Ba$_{2}$Si in Fm$\bar{3}$m, (001)-plane biaxial strain: -1.5% | CHGNet 0.3.0+D3(BJ) (machine-learned potential) | volume per atom: 40 Å³ per atom
orthorhombic NiGe in Pnma | DFT-PBE | DOS near E$_{F}$ (about ±0.2 eV): 0.326 states/eV per atom
Sc$_{5}$GaN$_{6}$ in C2/m | DFT-PBEsol | density ρ: 4.812 g/cc | nearest-neighbor distance averaged over all atoms: 2.196 Å | unit-cell parameter a: 16.19 Å | b-axis length: 3.133 Å | lattice parameter c: 5.445 Å | cell angle beta (conventional cell): 108.9 deg
V$_{6}$CuNi in Pm$\bar{3}$ | DFT-r2SCAN | DOS near E$_{F}$ (about ±0.2 eV): 1.369 states/eV per atom
BaAl$_{2}$ in P4/nmm | DFT-PBEsol | ΔE$_{f}$: -0.3 eV/atom
rutile RuO$_{2}$ | DFT (LDA) | DOS near E$_{F}$ (about ±0.2 eV): 0.545 states/eV per atom
hexagonal LaCl$_{3}$, at 6 gigapascals | revPBE | theoretical smallest direct gap: 4.152 eV; vs measured: LaCl3 (P63/m) at ambient pressure: band gap 7.0 eV
tetragonal BaTiO$_{3}$, +1% [100] uniaxial strain, lateral dimensions fixed | DFT-HSE06 | theoretical smallest direct gap: 3.637 eV; vs measured: unstrained BaTiO3 (tetragonal, P4mm): smallest direct gap 3.05 eV (single crystal, 298 K, from k^2 extrapolation, optical absorption edge)
CdTe, under biaxial strain of +1% in the (110) plane, other dimensions fixed | DFT-PBEsol | nearest-neighbor distance averaged over all atoms: 2.828 Å | shortest center-to-vertex distance in the Cd coordination polyhedron: 2.828 Å | maximum distance from Cd to its first-shell neighbors: 2.833 Å
PdNiCuAg in Cm | SevenNet-l3i5 (machine-learned potential) | volume per atom: 14 Å³ per atom
VSnS$_{2}$Se$_{2}$, isolated sheet, ε$_{yy}$ = +1.5%, other strain components zero, y in-plane and ⊥ shortest lattice vector | AM05 | net magnetization: 0.1 μB per atom
Cd$_{2}$SnMgO$_{4}$ in P4mm | HSE03 | theoretical electronic band gap: 0.9 eV
KNaCrO$_{3}$ in C2/c | DFT-r2SCAN | net magnetization: 0.3 μB per atom
InAlPAs in Pmm2 | PET-OMat-S (machine-learned potential) | volume per atom: 25 Å³ per atom
NbO$_{2}$ in I4$_{1}$/amd, under biaxial strain of +3% in the (001) plane, other dimensions fixed | DFT-PBEsol | DOS near E$_{F}$ (about ±0.2 eV): 0.321 states/eV per atom | strain-induced change in total energy: 42.27 meV atom⁻¹ | direction-averaged in-plane stress σ$_{ip}$ (positive for tension): 18.05 GPa
SrPbRu$_{2}$O$_{6}$ in I$\bar{4}$2m | DFT (LDA) | DOS near E$_{F}$ (about ±0.2 eV): 0.674 states/eV per atom | spin polarization ratio near the Fermi energy: -21.85 % | maximum atom-resolved spin moment: 0.954 Bohr magnetons